Computed values

MS1 predicts that HfTiNiW3 (R3m) has a theoretical E_gap of 0.00 eV.

DFT (r2SCAN) gives tetragonal LaTi2In3 (P4/mmm, no. 123) a mass density of 6.968 g/cm3, an average nearest-neighbour interatomic distance of 3.030 Å, a lattice parameter a of 3.561 Å, a c lattice constant of 10.89 Å and an avg. NN distance at the Ti site (14 neighbors) of 3.205 Å.

DFT (LDA) predicts that trigonal PtAu2 (P-3m1, no. 164) has a volume per atom of 16.1 Å³/atom.

rVV10 gives Hf3Se3S2Te (P1) a bulk modulus B_0 of 33 GPa.

DFT (LDA) predicts that tetragonal YHfGa6 (P4/mmm, no. 123) has a heat of formation of -0.51 eV/atom.

DFT (PBEsol) predicts that monoclinic AgGaBr4 (C2, no. 5) has a static relative permittivity of 5.7.

PET-OMAD-S+D3(BJ) (machine-learned potential) predicts that monoclinic Ag2ZnSnS4 (Pc, no. 7) (remark: without LO-TO splitting) has a highest Γ-point phonon frequency of 357 1/cm.

DFT (PBEsol) gives NbTaAl6 (C2/m) a bulk modulus B_0 of 136 GPa.

DFT (r2SCAN) predicts that MoTlOCl4 (C2) (-1.5% biaxial strain in the (100) plane) has a magnetic moment per atom of 0.14 μB per atom.

PBEsol+DMFT gives hexagonal Sc2MoB6 (P6/mmm, no. 191) a largest lasting magnetic moment of any d shell in the paramagnetic regime of 0.139 μ_B, a largest unscreened (instantaneous) d-shell local moment of 1.731 μ_B and a QP mass enhancement of 1.103.

SCAN predicts that tetragonal YNiHgGe2 (I-4m2, no. 119) (keeping the YNiHgSi2 lattice) has an average DOS within approximately ±0.2 eV of the Fermi level of 0.235 states/eV per atom.

DFT (PBEsol) gives TaCo2Ga (Fm-3m) (-1.2% biaxial strain in the (001) plane) an average DOS within approximately ±0.2 eV of the Fermi level of 0.492 states/eV per atom, a mean carrier speed at the Fermi energy of 2.708 10⁵ m/s, a spin polarization ratio near the Fermi energy of 4.55 %, a largest single-site spin moment (m_max) of 0.962 μ_B, an energy relative to the unstrained structure of 3.143 meV atom⁻¹ and a ⟨σ_∥⟩ (tension positive) of -2.670 GPa.

hybrid DFT (HSE06) gives tetragonal TaCoIr2 (I-4m2, no. 119) a lowest zone-center optical phonon frequency (negative if imaginary) of 88.38 1/cm.

hybrid DFT (HSE06) predicts that Ta2O5 (Cmmm) (+3.6% biaxial strain in the (100) plane) has a lattice parameter a of 3.743 Å, a cell parameter along the b axis of 13.49 Å, a c lattice constant of 3.988 Å, a mass density of 7.288 g/cm3, an average nearest-neighbour interatomic distance of 1.953 Å and a minimum first-shell distance around O of 1.916 Å. When unstrained Ta2O5 (α, tetragonal) is measured, the density is 8.53 g/cm³ (X-ray).

DFT (PBEsol) predicts that orthorhombic La4CS2 (Cmmm, no. 65) has a Debye temperature from elastic constants of 272.5 K.

mBEEF predicts that Ag3Sn (Pm-3m) has a volume per atom of 18.8 Å³/atom. Experimentally, Ag3Sn (Pmmn) has a volume of 18.49 Å³/atom (diffraction).

SevenNet-l3i5 (machine-learned potential) gives orthorhombic V4NiPd (Cmmm, no. 65) (under biaxial strain of -1.5% in the (001) plane) (remark: without LO-TO splitting) a highest Γ-point phonon frequency of 257 1/cm.

HSE06+BSE gives Gd2S3-type Sc2O3 (Pnma, no. 62) a BSE refractive index at 589 nm of 2.256. In the lab, Sc2O3 (Ia-3) shows a refractive index of 1.9943 (single crystal, at 589.3 nm, small-prism refractometry).

DFT (PBEsol) gives cubic BaSrAuAs (F-43m, no. 216) a heat of formation of -0.94 eV/atom.

DFT (PBEsol) predicts that MgAg2SiSe4 (I-4) has a volume per atom of 24.5 Å³/atom.

SevenNet-l3i5 (machine-learned potential) gives monoclinic YScLu4Ta2O14 (C2/m, no. 12) a Debye temperature from elastic constants of 454.1 K.

rev-vdW-DF2 predicts that rhombohedral Y2Si (R-3m, no. 166) has a volume per atom of 29.3 Å³/atom.

mBEEF predicts that CdPb4S2Se3 (Imm2) has a volume per atom of 36.2 Å³/atom.

hybrid DFT (HSE06) gives β-BaZrF6 (under biaxial strain of -1.5% in the (001) plane) a lowest zone-center optical phonon frequency (negative if imaginary) of 37.09 1/cm.